Simulation summary

Crystal	Space group	Theory	Formation energy from the elements [eV atom⁻¹]	lab value
BaSrSn6	R-3m, no. 166	r2SCAN	-0.42	-
HfNi5	Cmmm, no. 65	r2SCAN	-0.25	-
Zr3C2	C2/m, no. 12	r2SCAN	-0.88	-
RbPmF4	Pnma, no. 62	r2SCAN	-3.99	-
PbCuScSe2S	Cmcm, no. 63	r2SCAN	-1.14	-
HfRuAl	P-62m, no. 189	r2SCAN	-0.67	-
TiCoPtAl	F-43m, no. 216	r2SCAN	-0.88	-
Ni9Pt2Cu	P4/mmm	r2SCAN	-0.04	-
Sc3Ru2Zn	P-3m1, no. 164	r2SCAN	-0.57	-
Gd2USe5	Pnma	r2SCAN	-1.91	-
Zr2Ni2SnSb	I-42d, no. 122	r2SCAN	-0.74	-
KGeVS3	P21/m	r2SCAN	-1.03	-
Pb2CoNpO8	Cmmm, no. 65	r2SCAN	-1.66	-
KIF6	R-3, no. 148	r2SCAN	-2.02	-
Sr3Ag4Zn4	Immm, no. 71	r2SCAN	-0.24	-
Hf2PdN	Cmcm, no. 63	r2SCAN	-1.26	-
CsKSiSe2S	C2/m	r2SCAN+rVV10	-1.22	-
MoPt9Al2	P4/mmm, no. 123	r2SCAN	-0.57	-
V3NiRh4	Pmma, no. 51	r2SCAN	-0.36	-
Ag2PdIrF8	P-1, no. 2	r2SCAN	-1.44	-
Ba4Mg3Ga	P4/mmm	r2SCAN	-0.13	-
ZnHfN2	I-42d	r2SCAN	-1.09	-
Ce3SiCl3	Pm-3m, no. 221	r2SCAN+rVV10	-1.84	-
SrSi	Pnma, no. 62	r2SCAN	-0.54	SrSi (Cmcm): formation enthalpy -103.4 kJ/mol (powder, 298 K, Knudsen effusion mass spectrometry and weight loss)
TiVNi	P4/nmm, no. 129	r2SCAN	-0.21	-
KSr2LaSe4	P2/m, no. 10	r2SCAN+rVV10	-2.19	-
BaZn2Ge2	I4/mmm, no. 139	r2SCAN	-0.36	-
C14H12Cl2Cu2N6	C2/c, no. 15	r2SCAN+rVV10	-0.03	-
Re3Tc	P63/mmc, no. 194	r2SCAN	0.00	-
La3Cu9In2	Immm	r2SCAN	-0.20	-
Ba3AlF9	Pnma, no. 62	r2SCAN	-4.13	-
Y3Mg5	Cmmm, no. 65	r2SCAN	-0.09	-